DFT results

Formula  Space group  System  Theory  Remark  Result  observed
Cu2ZnSnS4 (CZTS)  I-42m  substitutional Sb impurity at the Zn site, site fraction 1/4  LAK  -  calculated largest gap near E_F 0.470 eV; calculated E_LUMO − E_HOMO 0.000 eV  -
MgZnTe2  P-4m2  -  HSE06+D3(BJ)  -  calculated largest gap near E_F 2.491 eV; calculated E_LUMO − E_HOMO 2.491 eV  -
ScGe2SbTe5  P3m1  -  PBEsol0  -  calculated largest gap near E_F 1.285 eV; calculated E_LUMO − E_HOMO 1.285 eV  -
Sc3Al2N5  C2/m  neutral He in an interstitial position, 30-atom host supercell  DFT-r2SCAN  -  calculated largest gap near E_F 1.156 eV; calculated E_LUMO − E_HOMO 1.156 eV  -
titanium dioxide-II  -  substitutional P impurity at the O site, site fraction 1/16  DFT-HSE06  -  calculated largest gap near E_F 1.360 eV; calculated E_LUMO − E_HOMO 0.903 eV; net spin magnetic moment per cell 1 μ_B; largest on-site spin moment 0.436 μ_B  TiO2 (Pbcn): band gap = 3.18 eV (powder, nanostructure, valence-loss EELS and UV-VIS diffuse reflectance)
Al2SeS  Pmn2_1  -  DFT-PBE  -  calculated largest gap near E_F 1.772 eV; calculated E_LUMO − E_HOMO 1.772 eV  -
Mg3ZnO4  Pm-3m  -  LAK  -  calculated largest gap near E_F 3.348 eV; calculated E_LUMO − E_HOMO 3.348 eV  -
MgZn2O3  Cmc2_1  substitutional Ni impurity at the Zn site (site 2 of 2), site fraction 1/8  DFT-PBE  -  calculated largest gap near E_F 0.414 eV; calculated E_LUMO − E_HOMO 0.189 eV  MgZn2O3 (alloy, P63mc): band gap = 3.99 eV (film, optical transmission)
HfSn3O8  Cmmm  -  WC  -  calculated largest gap near E_F 1.670 eV; calculated E_LUMO − E_HOMO 1.670 eV  -
YTaO4 (yttrium tantalate)  I-4m2  neutral vacancy on the O sublattice (next to 1 Ta and 2 Y), 30-atom host supercell  B3LYP  doubtful: the k-mesh, or the interpolation on it, may be too coarse  calculated largest gap near E_F 3.051 eV  undoped YTaO4 (phase not stated): optical gap = 5.1 eV (absorbance spectrum)
MgZn2S2Se  P3m1  neutral vacancy on the S sublattice (next to 4 Zn), 24-atom host supercell  DFT-PBEsol  -  calculated largest gap near E_F 1.528 eV; calculated E_LUMO − E_HOMO 1.528 eV  -
hexagonal La2O3  P-3m1  Ce substituting for La, 1 in 12  DFT-PBEsol  -  calculated largest gap near E_F 3.497 eV; calculated E_LUMO − E_HOMO 0.000 eV  undoped La2O3 (P-3m1): band gap = 6.0 eV (indirect, approximate)
Ba2ZrSnO6  I4/m  neutral interstitial Ba, 30-atom host supercell  DFT-PBE  -  calculated largest gap near E_F 2.164 eV; calculated E_LUMO − E_HOMO 0.034 eV  undoped BaZr0.5Sn0.5O3 (alloy, Pm-3m): band gap = 4.2 eV (UV-vis diffuse reflectance at room temperature)
diopside (calcium magnesium metasilicate)  C2/c  substitutional Zn impurity at the Mg site, site fraction 1/4  mBJ  -  calculated largest gap near E_F 6.766 eV; calculated E_LUMO − E_HOMO 6.766 eV  -
GeSi2O6  C2  neutral vacancy on the Ge sublattice, 36-atom host supercell  DFT-PBEsol  -  calculated largest gap near E_F 3.449 eV; calculated E_LUMO − E_HOMO 0.157 eV  -
Sr2ZrTiO6  I4/m  substitutional Ca impurity at the Sr site, site fraction 1/6  PBEsol0  -  calculated largest gap near E_F 4.902 eV; calculated E_LUMO − E_HOMO 4.902 eV  -
SnSi5C6  P3m1  neutral Si vacancy (site 5 of 5), 36-atom cell  r2SCAN0  doubtful: the moment doesn't fit the electron count, so bands are partly filled on this k-mesh  calculated largest gap near E_F 0.488 eV; calculated E_LUMO − E_HOMO 0.000 eV; net spin magnetic moment per cell 1.5 μ_B; largest on-site spin moment 0.411 μ_B  -
C  Fd-3m  Si substituting for C, 1 in 54  DFT (LDA)  -  calculated largest gap near E_F 3.799 eV; calculated E_LUMO − E_HOMO 3.799 eV  undoped C (diamond, Fd-3m): band gap = 5.45 eV
HfZr3O8  Pmm2  substitutional Ta impurity at the Zr site (site 2 of 2), site fraction 1/6  PBE0  -  calculated largest gap near E_F 4.144 eV; calculated E_LUMO − E_HOMO 1.859 eV; net spin magnetic moment per cell 1 μ_B; largest on-site spin moment 0.380 μ_B  -
wurtzite cadmium sulfide  P6_3mc  substitutional As impurity at the S site, -0.8% equibiaxial strain parallel to (0001), As doping level 5.56%  DFT-HSE06  -  calculated largest gap near E_F 0.987 eV; calculated E_LUMO − E_HOMO 0.552 eV; net spin magnetic moment per cell 1 μ_B; largest on-site spin moment 0.280 μ_B  undoped CdS (wurtzite, P63mc): band gap = 2.42 eV (at Γ)
beta-zirconium nitride iodide  -  neutral vacancy on the Zr sublattice, 24-atom host supercell  DFT-r2SCAN  -  calculated largest gap near E_F 1.093 eV; calculated E_LUMO − E_HOMO 0.000 eV  -
cubic perovskite KNiF3  Pm-3m  -  WC  not the ground state  calculated largest gap near E_F 1.050 eV; calculated E_LUMO − E_HOMO 0.613 eV  band gap = 6.2 eV (cubic perovskite, approximate value)
GeSi2N4  Imma  neutral vacancy on the N sublattice (next to 1 Ge and 3 Si), 28-atom host supercell  DFT-PBEsol  doubtful  calculated largest gap near E_F 0.995 eV  -
NbVO5  P1  neutral antisite vanadium on the Nb sublattice, 28-atom host supercell  DFT-PBE  -  calculated largest gap near E_F 1.418 eV; calculated E_LUMO − E_HOMO 1.418 eV  -